{"formula": "SiC", "sg": "P3m1, no. 156", "case": "at a pressure of 5 GPa", "xc": "GFN1-xTB (tight binding)", "hole mass (harmonic mean over directions) [m_e]": 0.931, "lab value": "SiC (6H, P63mc) at ambient pressure: hole mass = 1 m_e"}
{"formula": "ordered Hf0.5Ti0.5N", "sg": "R3m, no. 160", "xc": "PBEsol", "resistivity times mean free path, ρλ (mean over directions) [10⁻¹⁶ Ω m²]": 12.78, "resistivity times mean free path, ρλ (in the basal plane) [10⁻¹⁶ Ω m²]": 12.91, "resistivity times mean free path, ρλ (along c) [10⁻¹⁶ Ω m²]": 12.54, "Poisson's ratio (Hill average)": 0.315, "longitudinal speed of sound in a polycrystal [km/s]": 6.309, "transverse speed of sound in a polycrystal [km/s]": 3.278}
{"formula": "fluorite CdF2", "sg": "Fm-3m", "case": "at 2.5 GPa", "xc": "PBEsol", "lattice constant a [Å]": 5.358, "density [g/cm³]": 6.496, "mean distance to the nearest neighbour [Å]": 2.320, "shortest distance from Cd to its first shell of neighbours [Å]": 2.320, "longest distance from Cd to its first shell of neighbours [Å]": 2.320, "change in volume [%]": -2.126, "lab value": "CdF2 (Fm-3m) at ambient pressure: density = 6.33 g/cm³ (298 K); CdF2 (fluorite, Fm-3m) at ambient pressure: a = 5.389 Å"}
{"formula": "cubic SrF2", "case": "at a pressure of 5 GPa", "xc": "PBEsol", "lowest optical phonon at the zone centre (negative if imaginary) [cm⁻¹]": 248.4, "mean lattice thermal conductivity at 300 K [W/(m K)]": 15.72, "mean lattice thermal conductivity at 300 K with a single isotope of each element [W/(m K)]": 15.76, "lab value": "SrF2 (cubic, Fm-3m) at ambient pressure: thermal conductivity = 8.3 W/(m K) (single crystal, 300 K)"}
{"formula": "tungsten silicide W2Si3", "sg": "I4/mmm, no. 139", "xc": "r2SCAN", "volume [Å³ per atom]": 13.7}
{"formula": "antifluorite K2Te", "xc": "PBE", "remark": "doubtful", "hole mass (harmonic mean over directions) [m_e]": 7.946}
{"formula": "cubic BAs", "sg": "F-43m, no. 216", "case": "at a pressure of 10 GPa", "xc": "PET-OMat-S (machine-learned potential)", "mean lattice thermal conductivity at 300 K [W/(m K)]": 1084, "mean lattice thermal conductivity at 300 K with a single isotope of each element [W/(m K)]": 1212, "lab value": "BAs (zincblende, F-43m) at ambient pressure: thermal conductivity = 11.4 W/(cm K)"}
{"formula": "antiperovskite Sc3BIn", "sg": "Pm-3m", "xc": "PBEsol", "density [g/cm³]": 4.335, "mean distance to the nearest neighbour [Å]": 2.511, "lattice constant a [Å]": 4.638, "mean distance from the In site to its 12 nearest neighbours [Å]": 3.280, "lab value": "a = 4.56 Å (diffraction)"}